Calculated properties

Within PBE+U, the (010) surface of alpha-V2O5 (Pmmn) (11.5 Å film) (remark: doubtful: it includes the strain energy of another functional's geometry) is found to have a surface energy γ of 0.61 J/m2. Within DFT (r2SCAN), In2 N5 Sc3 (Immm) is found to have a calculated E_gap of 1.56 eV. Within PW91, a (11-20)-oriented Fe1 Mo2 surface (P-3m1) (6.5-Å-thick slab) is found to have a WF of 4.37 eV. Within DFT-PBEsol, a (100)-oriented Co1 Ge1 Ru1 Si1 surface (P21) (13.9-Å-thick slab) is found to have a DOS near E_F (about ±0.2 eV) of 0.555 states/eV per atom, a spin polarization near E_F of -11.49 % and a largest on-site spin moment of 0.608 Bohr magnetons. Within DFT-PBEsol, Au5 Fe3 (P2/m) is found to have a net magnetic moment μ of 1.09 μ_B/atom. Within SCAN, K1 S2 Y1 (R-3m) is found to have a calculated E_gap of 2.76 eV. Measurements on K1 S2 Y1 (R-3m) find a band gap of 4.01 eV (doped, band edge in photoluminescence excitation). Within PBE+D3(BJ), a 2D sheet of Mo1 S1 Te1 (P-3m1) (5-layer-thick film) (remark: doubtful) is found to have an ionization potential (IP) of 3.64 eV. Within DFT-PBE, a neutral Al vacancy in MgZnAl4O8 (F-43m) (28-atom cell) is found to have an avg. 1NN radial relaxation around the defect (+ outward, − inward) of 0.203 Å and a maximum host-atom displacement Δr_max of 0.233 Å. Within DFT (LDA), a (110)-oriented C2 Hf1 Zr1 surface (P4/mmm) (11.5-Å-thick slab) is found to have a WF of 4.41 eV. Cd2ZnSe3 (I-4m2) was studied in HSE06@PBE, where its calculated E_gap equals 1.45 eV. Measurements on Cd2ZnSe3 (alloy, P63mc) find a band gap of 1.99 eV (295 K, photoluminescence). Within DFT-PBE, the (100) surface of Co2NiCu (I4/mmm) (3.4 Å film) is found to have a WF of 4.68 eV. a (11-20)-oriented As3 Cd4 Rb1 surface (R-3m) (4.5-Å-thick slab) was studied in DFT (r2SCAN) (remark: doubtful: it includes the strain energy of another functional's geometry), where its surface energy γ equals 0.41 J/m2. Within DFT-PBE, a neutral interstitial O atom in NiAs-type SnCu (32-atom supercell) is found to have a DOS near E_F (about ±0.4 eV) of 0.305 states/eV per atom. A 2D sheet of Hf1 S1 Se1 (P21/m) (2-layer-thick film) was studied in PBE+D3(BJ), where its calculated lowest direct band-gap energy E_dir equals 0.713 eV. Within DFT (LDA), VCoSi (F-43m) is found to have an electron effective mass m* of 0.34 m_0. Ba1 O2 S2 Sr1 Zn2 (Amm2) was studied in r²SCAN+D3(BJ), where its formation energy per atom equals -2.10 eV atom⁻¹. Within DFT (r2SCAN), Y substituting for Sr in tetragonal SrC2 (I4/mmm) (1 in 8) is found to have a lattice constant a of 4.031 Å, a unit-cell parameter c of 6.703 Å, a ⟨d⟩ from the doped site to its 10 NNs of 2.749 Å and a per-atom volume change ΔV/V_0 of -4.842 %. Within PET-MAD-S 1.6 (machine-learned potential), Si3 Sn1 (Fmm2) is found to have a G_VRH of 33.11 GPa, a Young's modulus E in the Hill approximation of 85.50 GPa, a VRH Poisson's ratio of 0.291, a longitudinal sound velocity v_l (polycrystalline) of 5.746 km s⁻¹, a speed of sound (shear waves, polycrystal) of 3.120 km s⁻¹ and a Debye temperature from elastic constants of 355.5 K. A neutral native In interstitial in As2 In6 P3 Sb1 (P-4m2) (24-atom cell, chemical potentials of the pure elements) was studied in DFT (LDA) (remark: doubtful: it includes the strain energy of another functional's geometry), where its defect formation energy equals 1.88 eV. Within PET-OMat-S (machine-learned potential), neutral antisite In on the Sc sublattice in In1 N4 Sc2 Y1 (R-3m) (32-atom cell, chemical potentials of the pure elements) is found to have a defect formation energy of 4.50 eV. Within DFT-PBE, a (001) film of TiRuSi (about 7 Å thick (on the ordered crystal's own axes)) is found to have a lattice constant a of 3.958 Å, a b-axis length of 6.101 Å, an average nearest-neighbor distance of 2.429 Å and a separation of the outermost nuclei along the surface normal of 5.691 Å. a (101)-oriented Ca1 Fe2 P2 surface (I4/mmm) (7.1-Å-thick slab) was studied in DFT (r2SCAN) (remark: doubtful: it includes the strain energy of another functional's geometry), where its surface energy γ equals 1.86 J/m2. Within DFT-PBEsol, a Se atom occupying an As lattice site in Al2 As1 P1 (R3m) (site fraction 1/13) is found to have a lattice constant a of 3.938 Å, a unit-cell parameter c of 19.34 Å, a ⟨d⟩ from the doped site to its 4 NNs of 2.524 Å and a per-atom volume change ΔV/V_0 of -0.280 %. Within DFT (LDA), As5 In6 P1 (Cm) is found to have a calculated HOMO-LUMO energy gap ΔE_HL of 0.000 eV. Br2 Cl9 I1 Li12 (C2/m) was studied in LAK, where its calculated E_gap equals 5.46 eV. a (010)-oriented Si4 Ti1 Zr1 surface (Amm2) (7.2-Å-thick slab) was studied in DFT (LDA), where its DOS near E_F (about ±0.2 eV) equals 0.691 states/eV per atom. Zn substituting for In (site 2 of 3) in a sheet of In5GaS6 (1 in 15) was studied in PBE+D3 (remark: doubtful), where its WF equals 6.03 eV. Within DFT-PBE, a (100)-oriented Bi1 Ga1 surface (P4/nmm) (7.0-Å-thick slab) is found to have a DOS near E_F (about ±0.2 eV) of 0.563 states/eV per atom. Within PBE+D3(BJ), 3R-MoSe2 (R3m) is found to have a lattice constant a of 3.281 Å, a unit-cell parameter c of 18.95 Å, a density of 7.159 g/cm3, an average nearest-neighbor distance of 2.526 Å and an average spacing between neighboring layers of 6.317 Å. Experimentally, it has a = 3.292, c = 19.392 Å (3R). Experimentally, MoSe2 (2H, P63/mmc) has a density of 6.9 g/cm³. Within DFT-PBE, a neutral native Cs interstitial in vacancy-ordered double perovskite Cs2MoCl6 (Fm-3m) (36-atom supercell) is found to have a maximum host-atom displacement Δr_max of 1.865 Å. A neutral missing N atom (site 2 of 8) in Ge1 N8 Si4 Sn1 (Pm) (28-atom cell, chemical potentials of the pure elements) was studied in PET-OMat-S (machine-learned potential), where its defect formation energy equals 2.35 eV. The (100) surface of WGeSi (I4mm) (8.1 Å film) was studied in PET-OMat-S (machine-learned potential), where its surface energy γ equals 2.16 J/m2.